Calculated properties

r2SCAN+D3(BJ) gives cubic Cs$_{2}$HfBr$_{6}$ (initial space group I4/m) a static permittivity of 6.1. r2SCAN+D3(BJ)-ATM gives KInO$_{2}$ [P6$_{3}$/mmc, #194] a static permittivity of 9.3. GGA-PBEsol predicts that Zn3NCl2I [Pm] has a static permittivity of 8.7. When SrHfO3 (Pnma) is measured, the static permittivity is 28 (single crystal). r²SCAN gives SrHfO$_{3}$ [R$\bar{3}$c, #167] a static permittivity of 49.9. r²SCAN predicts that ordered Sc$_{0.2}$Al$_{0.4}$Ga$_{0.4}$N [R3m, #160] has a static permittivity of 9.9. r²SCAN gives K$_{2}$MgH$_{3}$F [Immm, #71] (+1% isotropic strain within the (001) plane) a static permittivity of 7.1. r2SCAN+D3(BJ)-ATM gives Na$_{2}$LiInBr$_{6}$ [R3, #146] a static permittivity of 6.8. GGA-PBEsol gives Pb$_{3}$SiO$_{6}$ [R$\bar{3}$, #148] (remark: doubtful) a static permittivity of 56.4. r²SCAN predicts that GaPOS$_{3}$ [P1, #1] (+2.4% [001] uniaxial strain) has a static permittivity of 7.1. r²SCAN predicts that YCd2PO6 [R-3] has a static permittivity of 27.9. GGA-PBEsol predicts that ordered BeSe$_{0.5}$Te$_{0.5}$ [I$\bar{4}$2d, #122] (+2.25% (100) biaxial strain, out-of-plane dimension fixed) has a static permittivity of 8.6. r2SCAN+D3(BJ)-ATM gives Cs$_{2}$TeCl$_{4}$Br$_{2}$ [I4/mmm, #139] a static permittivity of 6.9. r2SCAN+D3(BJ) gives ordered Ta$_{0.5}$Nb$_{0.5}$SbO$_{5}$ [Amm2, #38] a static permittivity of 11.3. r²SCAN predicts that ordered Ba$_{0.5}$Sr$_{0.5}$LuSe$_{3}$ [Cm, #8] (lattice parameters set to BaSrSc$_{2}$Se$_{6}$ values) has a static permittivity of 12.8. GGA-PBEsol gives Ca$_{2}$Sn$_{3}$O$_{8}$ [C2/m, #12] (P = 15 GPa) a static permittivity of 8.5. GGA-PBEsol gives CaBi$_{2}$SnO$_{6}$ [R3, #146] a static permittivity of 36.2. GGA-PBEsol predicts that KGaH2 [Cmcm] (remark: doubtful) has a static permittivity of 9.4. GGA-PBEsol gives Na$_{2}$SeO$_{4}$ [I$\bar{4}$2m, #121] (lattice parameters set to Na$_{2}$TeO$_{4}$ values) a static permittivity of 4.7. GGA-PBEsol gives ordered Ga$_{0.25}$Al$_{0.75}$As$_{0.75}$Sb$_{0.25}$ [Cm, #8] (remark: doubtful) a static permittivity of 13.1. r2SCAN+D3(BJ)-ATM predicts that AgGaSe$_{2}$O$_{8}$ [C2/m, #12] has a static permittivity of 8.6. GGA-PBEsol gives Li$_{2}$GeF$_{6}$ [P$\bar{3}$1m, #162] a static permittivity of 7.7. r²SCAN predicts that BaSr3O4 [Pm-3m] (remark: doubtful: two programs disagree under PBEsol) has a static permittivity of 30.5. When Mg2SnO4 (alloy, Fd-3m) is measured, the static permittivity is 7.6 (microwave cavity). r²SCAN gives Mg2SnO4 [P-3m1] a static permittivity of 12.8. AM05 predicts that Cs$_{3}$SeO$_{4}$H [P$\bar{4}$3m, #215] has a static permittivity of 7.9. GGA-PBEsol predicts that CsKNaH$_{2}$F [I4mm, #107] has a static permittivity of 14.6. GGA-PBEsol predicts that CaIn$_{2}$SnO$_{6}$ [R3, #146] (+1.5% isotropic strain within the (10$\bar{1}$0) plane) has a static permittivity of 12.7. r²SCAN gives LaCoH$_{6}$ [R$\bar{3}$m, #166] a static permittivity of 25.3. GGA-PBEsol gives Cs$_{2}$SeI$_{4}$ [I4/mmm, #139] (+1.2% isotropic strain within the (001) plane) a static permittivity of 7.2. GGA-PBEsol predicts that Ba$_{2}$SrSO$_{6}$ [Fm$\bar{3}$m, #225] has a static permittivity of 16.7. GGA-PBEsol gives NaMg2InSe2S2 [Fmm2] a static permittivity of 7.4. GGA-PBEsol gives LuBiV2O8 [I-4m2] a static permittivity of 19.2. r²SCAN gives AgCuAl$_{2}$Te$_{4}$ [I$\bar{4}$, #82] (+1% isotropic strain within the (100) plane) a static permittivity of 10.0.